Computed values

Cu2Ca2PAs (No. 187), neutral point defect Cu_Ca, supercell size: 24 atoms by r²SCAN+D3(BJ) -> density of states N(E) averaged over approximately E_F ± 0.4 eV 0.122 states/eV per atom
AlCu2Y3 (No. 123), neutral point defect V_Y (14-fold site), supercell size: 24 atoms by MN15-L -> density of states N(E) averaged over approximately E_F ± 0.4 eV 0.715 states/eV per atom
NiCo4Si10 (No. 139), point defect Mn_Co (site 1 of 2), x_Mn = 12.5% by DFT-PBEsol -> density of states N(E) averaged over approximately E_F ± 0.4 eV 0.390 states/eV per atom, spin polarisation near the Fermi level -6.44 %
Ga2Zn3Ge3N8 (No. 35), point defect Bi_Ge (site 2 of 2), sublattice concentration 1/6 by hybrid DFT (HSE06) -> density of states N(E) averaged over approximately E_F ± 0.4 eV 0.053 states/eV per atom
AlSr (No. 12) by r²SCAN+D4 -> density of states N(E) averaged over approximately E_F ± 0.4 eV 0.619 states/eV per atom
Zr3InN2 (P63/mmc), B substituting for N, 1 in 12 by DFT (LDA) -> density of states N(E) averaged over approximately E_F ± 0.4 eV 0.462 states/eV per atom
Ge4Si11C (No. 6) by hybrid DFT (HSE06) -> density of states N(E) averaged over approximately E_F ± 0.4 eV 0.031 states/eV per atom
ZnSn2BeTe4 (No. 2) by vdW-DF2 -> density of states N(E) averaged over approximately E_F ± 0.4 eV 0.276 states/eV per atom
Ag2Pd5Te (No. 107), neutral point defect V_Te, supercell size: 32 atoms by DFT-PBEsol -> density of states N(E) averaged over approximately E_F ± 0.4 eV 0.561 states/eV per atom
PdNb4Ta5 (No. 123), neutral point defect V_Ta (next to 8 Nb and 6 Ta), supercell size: 40 atoms by rMS-RPBEl -> density of states N(E) averaged over approximately E_F ± 0.4 eV 1.107 states/eV per atom
RhCaGeSi2 (No. 107), neutral point defect V_Ge, supercell size: 25 atoms by vdW-DF-cx -> density of states N(E) averaged over approximately E_F ± 0.4 eV 0.415 states/eV per atom
VSn3S4Se4 (P2/m), Te substituting for S (next to 3 Sn), 1 in 8 by rVV10 -> density of states N(E) averaged over approximately E_F ± 0.4 eV 0.357 states/eV per atom, spin polarisation near the Fermi level 10.77 %, total spin magnetic moment of the cell 0.637 μ_B, highest spin magnetic moment among all atomic sites 0.583 μ_B
Ir5CrSc2B2 (No. 127) by AM05 -> density of states N(E) averaged over approximately E_F ± 0.4 eV 0.524 states/eV per atom, spin polarisation near the Fermi level 65.27 %, highest spin magnetic moment among all atomic sites 2.478 μ_B
rock-salt TiN (Fm-3m), Y substituting for Ti, 1 in 16 by DFT-PBEsol -> density of states N(E) averaged over approximately E_F ± 0.4 eV 0.385 states/eV per atom
Ga2ZnY (No. 123) by DFT (LDA) -> density of states N(E) averaged over approximately E_F ± 0.4 eV 0.364 states/eV per atom
Sn3Au3CuIn2 (No. 156), point defect Zn_In (4-fold site), sublattice concentration 1/8 by DFT (r2SCAN) -> density of states N(E) averaged over approximately E_F ± 0.4 eV 0.337 states/eV per atom
Fe2Co3Ni3 (P-1) by DFT (r2SCAN) -> density of states N(E) averaged over approximately E_F ± 0.4 eV 0.885 states/eV per atom, spin polarisation near the Fermi level -70.14 %, highest spin magnetic moment among all atomic sites 2.743 μ_B
TiCrC2 (P63/mmc) by DFT-PBEsol -> density of states N(E) averaged over approximately E_F ± 0.4 eV 0.223 states/eV per atom
TaPd (P4/nmm), Ti substituting for Pd, 1 in 16 by SG4 -> density of states N(E) averaged over approximately E_F ± 0.4 eV 0.692 states/eV per atom
SnAgPt6 (No. 123), point defect Mg_Ag, sublattice concentration 1/4 by DFT-PBEsol -> density of states N(E) averaged over approximately E_F ± 0.4 eV 0.808 states/eV per atom
PdSe (No. 131), point defect As_Se, x_As = 12.5% by DFT (r2SCAN) -> density of states N(E) averaged over approximately E_F ± 0.4 eV 0.516 states/eV per atom
Bi2AgIrO8 (No. 10), point defect Te_Bi, sublattice concentration 1/4 by r²SCAN+rVV10 -> density of states N(E) averaged over approximately E_F ± 0.4 eV 0.408 states/eV per atom
Gd2Ni12As7 (P-6), Ba substituting for Gd (18-fold site), 1 in 4 by DFT (r2SCAN) -> density of states N(E) averaged over approximately E_F ± 0.4 eV 0.574 states/eV per atom, spin polarisation near the Fermi level -2.40 %, total spin magnetic moment of the cell 21.54 μ_B, highest spin magnetic moment among all atomic sites 7.114 μ_B
Heusler AlCo2Ta by DFT (r2SCAN) -> density of states N(E) averaged over approximately E_F ± 0.4 eV 0.209 states/eV per atom, spin polarisation near the Fermi level 97.53 %, highest spin magnetic moment among all atomic sites 1.171 μ_B [measured: ordered moment 0.75 μB (for Co)]
ordered Ge0.75Si0.25C (No. 6), neutral point defect C_Ge (1-fold site), supercell size: 32 atoms by hybrid DFT (HSE06) -> density of states N(E) averaged over approximately E_F ± 0.4 eV 0.165 states/eV per atom
Ti6IrGe2 (P-62m), neutral Ge-on-Ti antisite (14-fold site), 27-atom cell by DFT-PBEsol -> density of states N(E) averaged over approximately E_F ± 0.4 eV 0.918 states/eV per atom
SrY3In4 (P4/mmm), neutral In vacancy, 32-atom cell by hybrid DFT (HSE06) -> density of states N(E) averaged over approximately E_F ± 0.4 eV 0.500 states/eV per atom
BiAu2In (No. 59) by SOGGA -> density of states N(E) averaged over approximately E_F ± 0.4 eV 0.379 states/eV per atom
PtTe5 (No. 65), point defect Au_Pt, sublattice concentration 1/6 by r²SCAN+SOC -> density of states N(E) averaged over approximately E_F ± 0.4 eV 0.313 states/eV per atom
WMo3 (Pm-3n) by DFT-PBEsol -> density of states N(E) averaged over approximately E_F ± 0.4 eV 0.613 states/eV per atom
Ag5IrSc6 (No. 71), point defect Cd_Ag (site 1 of 3), sublattice concentration 1/10 by DFT-PBEsol -> density of states N(E) averaged over approximately E_F ± 0.4 eV 0.829 states/eV per atom
V2Y2O7 (No. 227), point defect Pd_V, sublattice concentration 1/8 by hybrid DFT (HSE06) -> density of states N(E) averaged over approximately E_F ± 0.4 eV 0.000 states/eV per atom, total spin magnetic moment of the cell 7 μ_B, highest spin magnetic moment among all atomic sites 0.886 μ_B